Nb<sub>3</sub>CN<sub>2</sub> (Cm) by DFT (PBEsol) → K<sub>0</sub> 320 GPa
Hf2CrMn3 (R-3m), +1.5% uniaxial strain along [1-100] by DFT (PBEsol) (remark: without LO-TO splitting) → maximum zone-center phonon frequency (no LO-TO splitting) 348 1/cm
La<sub>4</sub>Mg<sub>3</sub>Ga (R-3m), +3% [1-100] uniaxial strain by DFT (PBEsol) → DOS near E<sub>F</sub> (about ±0.2 eV) 1.042 states/eV per atom, total energy per atom referenced to zero strain 4.526 meV atom⁻¹, uniaxial tensile stress (negative in compression) 1.597 GPa
ordered Ga<sub>0.8</sub>Al<sub>0.2</sub>Sb (I-4) by DFT (LDA) → conduction-band effective mass 0.02 mₑ
CsLi<sub>2</sub>VO<sub>4</sub> (I-42m) by DFT (PBEsol) → average volume per atom 14 Å^3/atom
CaZnOTe (P6<sub>3</sub>mc), same cell size and shape as SrZnOTe by DFT (r2SCAN) → avg. NN distance r<sub>NN</sub> 2.242 Å, average of the 3 shortest interatomic distances from the Ca site 2.457 Å
Ir<sub>2</sub>ZnAl (P4/mmm) by BLYP → min. optical phonon freq. at Γ (imag. as negative) 86.80 1/cm
Ti<sub>2</sub>ZnAl<sub>3</sub> (P6<sub>3</sub>/mmc) by DFT (r2SCAN) → average volume per atom 15 Å^3/atom
YAl<sub>2</sub> (P6/mmm), biaxial ε<sub>∥</sub> = -2%, (0001) plane by DFT (PBEsol) (remark: doubtful) → total energy per atom referenced to zero strain 8.758 meV atom⁻¹
ordered Cd<sub>0.2</sub>Mg<sub>0.8</sub>S<sub>0.4</sub>Te<sub>0.6</sub> (Cm) by DFT (r2SCAN) → mean electronic dielectric constant ε<sub>∞</sub> 4.983, mean long-wavelength refractive index 2.232
Nb<sub>2</sub>W<sub>3</sub> (R-3m) by hybrid DFT (HSE06) → formation energy from the elements -0.1 eV/atom
PdIn2 (P4/nmm) by r²SCAN+SOC → DOS near E<sub>F</sub> (about ±0.2 eV) 0.247 states/eV per atom
Ag<sub>2</sub>SnPbBr<sub>6</sub> (Cm) by r²SCAN+rVV10 → calculated E<sub>g</sub> (direct) 2.799 eV
ZnZr<sub>3</sub>N<sub>4</sub> (I4/mmm) by DFT (PBEsol) → formation energy from the elements -1.4 eV/atom
LiHgBr3 (C2/m), +1% biaxial strain in the (001) plane, other dimensions held by r²SCAN+D3(BJ) (remark: without LO-TO splitting) → maximum zone-center phonon frequency (no LO-TO splitting) 278 1/cm
Cd2ZnSeTe2 (Cmc21) by DFT (PBEsol) → conduction-band effective mass 0.07 mₑ
Lu<sub>2</sub>O<sub>2</sub>Te (P-3m1) by DFT (r2SCAN) (remark: doubtful) → mean electronic dielectric constant ε<sub>∞</sub> 6.168, mean long-wavelength refractive index 2.484
BaH<sub>2</sub>CdO<sub>2</sub>Cl<sub>2</sub> (P3m1) by DFT (PBEsol) → average volume per atom 17 Å^3/atom
Ag<sub>2</sub>HgCl<sub>2</sub>Br<sub>2</sub> (C2), +3.38% [001]/[010] shear strain by DFT (r2SCAN) → avg. NN distance r<sub>NN</sub> 2.574 Å, minimum distance from Br to its nearest neighbors 2.608 Å, longest center-to-vertex distance in the Br coordination polyhedron 2.754 Å
Hf<sub>2</sub>PdIn (P4/mmm), same cell size and shape as Hf<sub>2</sub>CuIn by r²SCAN-L → DOS near E<sub>F</sub> (about ±0.2 eV) 0.796 states/eV per atom, average electron speed at the Fermi level 3.775 10⁵ m/s
CuSeO<sub>3</sub> (P-1), at 8 GPa by r²SCAN+D4 (remark: not the ground state) → largest single-site spin moment (m<sub>max</sub>) 0.668 μ_B; vs expt.: CuSeO3 (monoclinic, P21/c) at ambient pressure: ordered moment = 0.46 μB (for Cu, 1.5 K, neutron diffraction)
Zr<sub>2</sub>NiGe (P2<sub>1</sub>/m) by AM05 → DOS near E<sub>F</sub> (about ±0.2 eV) 0.973 states/eV per atom
Co<sub>2</sub>NiRu<sub>5</sub> (I4/mmm) by DFT (PBEsol) → average volume per atom 12 Å^3/atom
BaZnSi<sub>3</sub> (I-4m2) by PET-MAD-S 1.6 (machine-learned potential) → K<sub>0</sub> 62 GPa